With DFT-r2SCAN, we obtain for a sheet of GeI2 a lowest optical phonon at the zone centre (negative if imaginary) of 59.59 cm⁻¹.
With PBE+D2, we obtain for ordered Sc0.5Ga0.5N in R-3m, no. 166 (remark: doubtful: it includes the strain energy of another functional's geometry) an energy of formation of -1.05 eV/atom.
With SevenNet-0 (machine-learned potential), we obtain for YIn2 in P4/nmm, no. 129 a volume of 27.2 Å³/atom.
As measured, SrGaSn (P63/mmc) has a volume of 27.91 Å³/atom (diffraction). With DFT-PBEsol, we obtain for SrGaSn in P63/mmc, no. 194 a volume of 27.5 Å³/atom.